Calculated properties

Formula & Symmetry & System & experiment & Functional & Remark & Result \\
\hline
FeCo & Pmm2 & -2% biaxial strain in the (001) plane & unstrained FeCo (Pm-3m): volume 11.66 Å³/atom (diffraction) & DFT (PBEsol) & - & volume 10.6 A^3/atom \\
Ga4In2PAs5 & Pm & +2.4% biaxial strain in the (001) plane, other dimensions held & - & DFT (PBE) & - & total energy per atom referenced to zero strain 11.82 meV/atom; direction-averaged in-plane stress σ_ip (positive for tension) 3.051 GPa \\
CdZnS2 & P3m1 & +1% biaxial strain in the (0001) plane & - & DFT (PBEsol) & - & volume 22.2 A^3/atom \\
Ga4Fe2WMoGe4 & I-42m & - & - & DFT (r2SCAN) & - & DOS near E_F (about ±0.4 eV) 0.343 states/eV per atom; spin polarization P close to the Fermi level -36.76 %; highest spin magnetic moment among all atomic sites 2.199 μ_B \\
Al2NP & P3m1 & - & - & PET-OMAD-S (machine-learned potential) & - & elastic constant C44 37.46 GPa \\
body-centered tetragonal zinc(II) oxide & - & - & - & DFT (r2SCAN) & doubtful: it includes the strain energy of another functional's geometry & ΔE relative to the WZ phase 32.52 meV/atom \\
Sn2STe & P4/mmm & at 0.5 GPa & - & RPBE & - & frequency of the lowest Γ-point optical mode (negative values denote imaginary frequencies) -121.3 cm^-1 \\
Cd3ZnS4 & Cm & - & - & DFT (PBEsol) & - & volume 23.2 A^3/atom \\
Ga3InS4 & P3m1 & - & - & PET-OMat-S+D3(BJ) (machine-learned potential) & - & polycrystalline shear modulus in the Voigt-Reuss-Hill approximation 20.57 GPa; VRH-averaged elastic modulus E 51.01 GPa; elastic constant C11 100.1 GPa; elastic constant C12 28.18 GPa; elastic constant C13 10.67 GPa; elastic constant C33 36.58 GPa \\
rock salt lutetium monosulfide & Fm-3m & - & volume 19.12 Å³/atom (diffraction) & PET-MAD-S 1.6 (machine-learned potential) & - & volume 19.4 A^3/atom \\
titania (TiO2) & P6_422 & - & TiO2 (P42/mnm): volume 10.40 Å³/atom (diffraction) & GFN1-xTB (tight binding) & - & volume 17.0 A^3/atom \\
tungsten dioxide (WO2) & - & nanosheet & - & HSE06@PBE & - & valence band maximum below the vacuum level 6.74 eV \\